Simulation summary

Crystal	Symmetry	Case	Method	Remark	Result	experiment
Ba1 Ca1 O6 Zr2	No. 65	-	GGA-PBEsol	-	formation energy per atom -3.33 eV/atom	-
CdGa2O4	R3m	+1.5% shear strain between [1-100] and [0001]	GGA-PBE	-	calculated minimum direct band gap 1.569 eV	unstrained CdGa2O4 (Fd-3m): band gap = 3.5 eV (powder, diffuse reflectance)
Cu4 Ga2 Hf3	No. 189	-	PET-OMAD-S (machine-learned potential)	-	formation energy per atom -0.34 eV/atom	-
Bi1 Sb1 Sn1 Te4	-	2D slab, +2% uniaxial strain in its plane, at right angles to a shortest lattice vector	PET-OMat-S (machine-learned potential)	-	E_strain 1.692 meV per atom; 2D uniaxial stress σ (positive in tension) 1.102 N/m	-
Bi1 O4 Se2 Y3	No. 38	+1% biaxial strain in the (010) plane, other dimensions held	r²SCAN	-	E_strain 1.948 meV per atom; ⟨σ_∥⟩ (tension positive) 1.956 GPa	-
O1 Sr1	No. 129	-	PBE+D3(BJ)	-	average volume per atom 16.8 Å³ per atom	O1 Sr1 (Fm-3m): volume = 17.18 Å³/atom (diffraction)
Co1 F7 Na2 Zn1	No. 46	-	PBE+U	-	maximum local spin moment 3.260 μ_B	-
Ga1 P1	-	-	r²SCAN	without LO-TO splitting	highest Γ-point phonon frequency 361 cm-1	highest zone-centre phonon = 364.8 cm⁻¹ (far-infrared ellipsometry)
Hf2 Si4 Ta1 Ti1	No. 47	-	GGA-PBE	-	density of electronic states g(E) within roughly 0.2 eV on either side of the Fermi level 0.548 states/eV per atom	-
ZnAl2O4 spinel	Fd-3m	+3% biaxial strain in the (001) plane	rigid-ion Morse (force field)	-	E_strain 10.93 meV per atom; ⟨σ_∥⟩ (tension positive) 6.056 GPa	-
Ga4 Hg1 S8 Zn1	No. 5	at 6 GPa	revPBE	-	m_e* 0.21 mₑ	-
Ge7 Pb1	No. 121	-	GGA-PBE	-	formation energy per atom 0.08 eV/atom	-
Al1 O3 Y1	No. 140	-	GGA-PBE	-	average volume per atom 10.3 Å³ per atom	Al1 O3 Y1 (P63/mmc): volume = 12.34 Å³/atom (diffraction)
SiNiGe	P63/mmc	-	r²SCAN	-	average volume per atom 13.9 Å³ per atom	-
Ge4 Ni3 Ru1	No. 6	-	GGA-PBE	-	density of electronic states g(E) within roughly 0.2 eV on either side of the Fermi level 0.290 states/eV per atom	-
HfTe2	-	sheet, +3% biaxial strain in its plane	PW91	-	ionisation energy 4.86 eV	-
Nb3 Se6 Ta1	No. 6	+2% biaxial strain in the (001) plane	GGA-PBEsol	-	distance from Nb to its farthest first-shell neighbor 2.988 Å; (001) out-of-plane strain -1.527 %	-
Co3 Cu3 Fe1 O8	No. 166	-	r²SCAN	-	magnetic moment 0.68 μ_B/atom	-
moncheite (PtTe2)	-	-	MACE-MPA-0 (machine-learned potential)	-	average volume per atom 26.1 Å³ per atom	volume = 24.43 Å³/atom (diffraction)
Li1 Mo1 Ta2	No. 225	on the lattice of Ta2MoZn	GGA-PBEsol	-	N(E_F) 0.831 states/eV per atom	-
cubic LaAlO3	No. 221	-	GW (G0W0 from PBEsol)	-	calculated minimum direct band gap 5.078 eV	LaAlO3 (perovskite, R-3c): band gap = 5.6 eV
S1 Te3 Ti1 W1	No. 156	-	rev-vdW-DF2	-	crystal density 7.487 g cm⁻³; ⟨d_NN⟩ 2.656 Å; lattice parameter along the a axis 3.480 Å; c-axis length 13.67 Å; mean Ti-site bond distance (CN = 6) 2.751 Å	-
HfZrSnSe6	P3m1	-	PBE0@PBE	-	calculated bandgap 1.61 eV	-
Al3 As5 Ga3 Sb1	No. 156	-	PET-OMat-S (machine-learned potential)	-	formation energy per atom -0.33 eV/atom	-